Crystal & Space group & Method & Bulk modulus B [GPa] & experiment \\
\hline
CsLiZnTe$_{2}$ & I$\bar{4}$m2, no. 119 & r2SCAN+rVV10 & 25 & - \\
Mo3Al2C & P4132 & DFT-LDA & 245 & bulk modulus 221 GPa (β-Mn type, polycrystal, 298 K, Birch equation of state fit, high-pressure XRD) \\
Cs$_{2}$AlHF$_{4}$ & Pnma, no. 62 & r2SCAN meta-GGA & 31 & - \\
Ba$_{15}$VGe$_{16}$Si$_{16}$ & P1, no. 1 & r2SCAN meta-GGA & 51 & - \\
Mg$_{2}$ScCr$_{3}$S$_{8}$ & R$\bar{3}$m, no. 166 & r2SCAN meta-GGA & 83 & - \\
Ti$_{3}$C$_{2}$ & P$\bar{3}$m1, no. 164 & r2SCAN meta-GGA & 166 & - \\
BiCu3Ni4O12 & Im-3 & r2SCAN meta-GGA & 220 & - \\
Hf$_{3}$ZnN & Cmcm, no. 63 & r2SCAN+rVV10 & 166 & - \\
MgTi35 & P-6m2 & DFT-LDA & 123 & - \\
Ba$_{2}$VO$_{4}$ & I4/mmm, no. 139 & r2SCAN+U & 101 & - \\
SnSb$_{4}$Se$_{8}$ & F$\bar{4}$3m, no. 216 & r2SCAN+rVV10 & 34 & - \\
LaMgRh & Pnma, no. 62 & r2SCAN meta-GGA & 71 & - \\
Cu$_{3}$VO$_{6}$ & Cmc2$_{1}$, no. 36 & r2SCAN+U+rVV10 & 62 & - \\
Ti$_{5}$C$_{4}$O & R$\bar{3}$m, no. 166 & r2SCAN meta-GGA & 248 & - \\
Ni$_{4}$Si & Cmmm, no. 65 & r2SCAN meta-GGA & 230 & - \\
Dy$_{2}$FeN$_{3}$ & Immm, no. 71 & r2SCAN+U & 184 & - \\
Zr3WN6 & Ia-3 & r2SCAN+rVV10 & 240 & - \\
Ra$_{11}$Sb$_{10}$ & Immm, no. 71 & r2SCAN+rVV10 & 29 & - \\
Cu$_{2}$Al$_{2}$Te$_{3}$Se & C2, no. 5 & r2SCAN+rVV10 & 62 & - \\
LiRh$_{3}$ & Imm2, no. 44 & r2SCAN meta-GGA & 200 & - \\
B20 NiSi & P213 & r2SCAN meta-GGA & 203 & bulk modulus 161 GPa (powder, diamond anvil cell XRD at room temperature) \\
Sc$_{4}$GeTe$_{3}$ & P6$_{3}$/mmc, no. 194 & r2SCAN meta-GGA & 70 & - \\
UAl$_{4}$ & Imma, no. 74 & r2SCAN meta-GGA & 87 & - \\
La$_{5}$Sb$_{3}$ & P6$_{3}$/mcm, no. 193 & r2SCAN meta-GGA & 55 & - \\